Task: estimate the r2SCAN meta-GGA result for KSr(NH2)3 (P21/c).
Answer: mean atomic volume 12.0 A^3/atom

Task: estimate the r2SCAN meta-GGA result for RhPt2B (Pmmn).
Answer: mean atomic volume 13.1 A^3/atom

Q: What does r2SCAN+rVV10 give for RbBiHgCl6 (P-31c)?
A: The mean atomic volume is 32.5 A^3/atom.

Task: estimate the r2SCAN meta-GGA result for orthorhombic B14 Rh20 Y7 (Fmmm).
Answer: mean atomic volume 13.2 A^3/atom

Q: What does r2SCAN meta-GGA give for orthorhombic Mo1 Nb1 Ta14 (Cmmm)?
A: The mean atomic volume is 17.9 A^3/atom.

Task: estimate the r2SCAN+rVV10 result for Sr2AuP (R-3m).
Answer: mean atomic volume 30.8 A^3/atom

Task: estimate the r2SCAN meta-GGA result for PtPS (P213).
Answer: mean atomic volume 16.6 A^3/atom

Task: estimate the r2SCAN+U result for rhombohedral Cs2 F12 Ni3 V1 (R-3m).
Answer: mean atomic volume 15.4 A^3/atom

Task: estimate the r2SCAN+rVV10 result for Sr3GeSe4 (Pmn21).
Answer: mean atomic volume 29.4 A^3/atom

Q: What does r2SCAN meta-GGA give for orthorhombic Ag1 Ca4 Cu1 N2 (Amm2)?
A: The mean atomic volume is 19.6 A^3/atom.

Q: What does r2SCAN meta-GGA give for monoclinic Co1 La8 Ru2 (C2/m)?
A: The mean atomic volume is 32.0 A^3/atom.

Q: What does r2SCAN meta-GGA give for tetragonal Ca2 Ga4 Ir3 Mg1 (P-4m2)?
A: The mean atomic volume is 18.7 A^3/atom.

Q: What does r2SCAN+U give for TlCoPuCl6 (Cc)?
A: The mean atomic volume is 30.8 A^3/atom.

Q: What does r2SCAN+U+rVV10 give for TlAgMn2Br8 (P-3)?
A: The mean atomic volume is 29.5 A^3/atom.

Task: estimate the r2SCAN meta-GGA result for tetragonal Cr1 Cu1 Fe1 Te4 (P4122).
Answer: mean atomic volume 24.6 A^3/atom

Q: What does r2SCAN meta-GGA give for Heusler DyPd2In?
A: The mean atomic volume is 19.1 A^3/atom.
When it is measured, the volume is 18.97 Å³/atom (diffraction).

Q: What does r2SCAN meta-GGA give for monoclinic K1 O6 U1 V1 (P21/c)?
A: The mean atomic volume is 15.9 A^3/atom.
Experiment gives K1 O6 U1 V1 (P21/c) a volume of 15.65 Å³/atom (diffraction).

Task: estimate the r2SCAN+rVV10 result for orthorhombic Hf1 Li1 Rb1 Se3 (Cmcm).
Answer: mean atomic volume 25.1 A^3/atom

Task: estimate the r2SCAN meta-GGA result for Zr6Cu7Zn16 (Fm-3m).
Answer: mean atomic volume 14.9 A^3/atom

Q: What does r2SCAN+rVV10 give for orthorhombic ordered CoTeBr0.5Cl0.5 (Pmm2)?
A: The mean atomic volume is 22.3 A^3/atom.

Q: What does r2SCAN meta-GGA give for Ni8Ir2Ga (C2/m)?
A: The mean atomic volume is 11.5 A^3/atom.

Task: estimate the r2SCAN+U+rVV10 result for orthorhombic Ag1 Br4 Mn1 Na1 (Imma).
Answer: mean atomic volume 27.7 A^3/atom

Task: estimate the r2SCAN+U result for orthorhombic F8 In1 Ti2 (Immm).
Answer: mean atomic volume 16.7 A^3/atom

Task: estimate the r2SCAN meta-GGA result for Cs3U2O6(AsO4) (C2/c).
Answer: mean atomic volume 20.6 A^3/atom